Calculated properties

AuLaSSe (Amm2), at 1 GPa
functional: DFT (LDA)
volume: 21.7 Å³/atom

ordered Cd₀.₇₅Zn₀.₂₅S₀.₂₅Se₀.₇₅ (Pm, #6), +0.8% biaxial strain in the (001) plane
functional: Stillinger-Weber (force field)
volume: 25.9 Å³/atom

CuInSe2 (R3m), -2.25% biaxial strain in the (10-10) plane
functional: MACE-MPA-0 (machine-learned potential)
volume: 24.6 Å³/atom
lab value: unstrained CuInSe2 (I-42d): volume = 24.26 Å³/atom (diffraction)

CaMgPt6O8 (Pm-3), +1% biaxial strain in the (110) plane
functional: DFT-PBE
volume: 12.4 Å³/atom

SnPbCs₂Br₆ (P4/mmm, #123)
functional: PET-OMat-S (machine-learned potential)
volume: 42.3 Å³/atom

CuAu-ordered GaP₀.₅As₀.₅
functional: PET-OMAD-S (machine-learned potential)
volume: 21.4 Å³/atom

HfZr2WC4 (Cm), +0.5% uniaxial strain along [001]
functional: PET-OMAD-S (machine-learned potential)
volume: 11.8 Å³/atom

Sc₂YN₃ (Cmcm, #63)
functional: DFT-PBEsol
volume: 12.3 Å³/atom

BiSbSe₂Te (R3m, #160)
functional: SevenNet-0+D3(BJ) (machine-learned potential)
volume: 28.9 Å³/atom

SnGeSi2O8 (Pm), at 2.5 GPa
functional: rigid-ion Morse (force field)
volume: 9.4 Å³/atom

ScSi₂NbO₈ (I-4m2, #119), +3.6% biaxial strain in the (001) plane
functional: DFT-PBEsol
volume: 10.9 Å³/atom

ordered In₀.₅Ga₀.₅Te (I222, #23), -2% biaxial strain in the (010) plane
functional: MACE-MPA-0 (machine-learned potential)
volume: 30.7 Å³/atom

B₃AsSb₂ (P3m1, #156)
functional: r2SCAN+D3(BJ)-ATM
volume: 16.4 Å³/atom

PtSTe (Cm, #8)
functional: DFT-PBEsol
volume: 21.6 Å³/atom

TiBi₂ZnO₆ (P4mm, #99)
functional: PBE+D3(BJ)
volume: 13.6 Å³/atom

cubic BaZrO3 (Pm-3m), -1.6% uniaxial strain along [110]
functional: DFT-r2SCAN
volume: 14.8 Å³/atom
lab value: unstrained BaZrO3 (Pm-3m): volume = 14.73 Å³/atom (diffraction)

ferrite (iron), +2% biaxial strain in the (001) plane
functional: DFT-PBE
volume: 11.6 Å³/atom
lab value: unstrained Fe (Im-3m): volume = 11.76 Å³/atom (298 K, diffraction)

Ru₂PbSrO₆ (I-42m, #121)
functional: DFT-PBEsol
volume: 12.0 Å³/atom

Fe4Co3Pd (P4/mmm), P4/mmm order with 50% unlike pairs
functional: SevenNet-l3i5 (machine-learned potential)
volume: 12.0 Å³/atom

ordered Hg₀.₅Zn₀.₅S₀.₅Te₀.₅ (P3m1, #156), at 1.5 GPa
functional: SevenNet-0 (machine-learned potential)
volume: 27.2 Å³/atom

PdLi₂Se₂ (Immm, #71)
functional: DFT-PBE
volume: 21.6 Å³/atom

Cs2RbAgF6 (Fm-3m)
functional: PET-MAD-S 1.6 (machine-learned potential)
volume: 20.9 Å³/atom

FeCoNi (Imm2), -2% uniaxial strain along [100]
functional: MEAM (force field)
volume: 11.3 Å³/atom

SRO (I4/mcm, #140)
functional: DFT (LDA)
volume: 11.6 Å³/atom
lab value: SrRuO3 (Pnma): volume = 12.08 Å³/atom (diffraction)

NbRuCN (P-6m2, #187)
functional: DFT (LDA)
volume: 11.8 Å³/atom

tin carbide (P6₃mc, #186)
functional: DFT-PBEsol
volume: 16.1 Å³/atom

Ag₅FCl₄ (I4/mmm, #139), +3% biaxial strain in the (100) plane
functional: DFT-PBEsol
volume: 20.8 Å³/atom

ordered Rb₀.₅K₀.₅NbO₃ (P4/mmm, #123), +0.8% uniaxial strain along [001]
functional: SevenNet-l3i5 (machine-learned potential)
volume: 13.6 Å³/atom

Al₈Co₂MgCa (Cmmm, #65), +2% biaxial strain in the (001) plane
functional: DFT-PBE
volume: 18.2 Å³/atom

ordered W₀.₅Mo₀.₅ (Cmmm, #65), +1% biaxial strain in the (100) plane
functional: DFT-PBE
volume: 16.3 Å³/atom

TaVGe₂ (Pmm2, #25)
functional: PW91
volume: 15.9 Å³/atom

rock-salt scandium arsenide
functional: PW91
volume: 20.7 Å³/atom
lab value: volume = 20.39 Å³/atom (diffraction)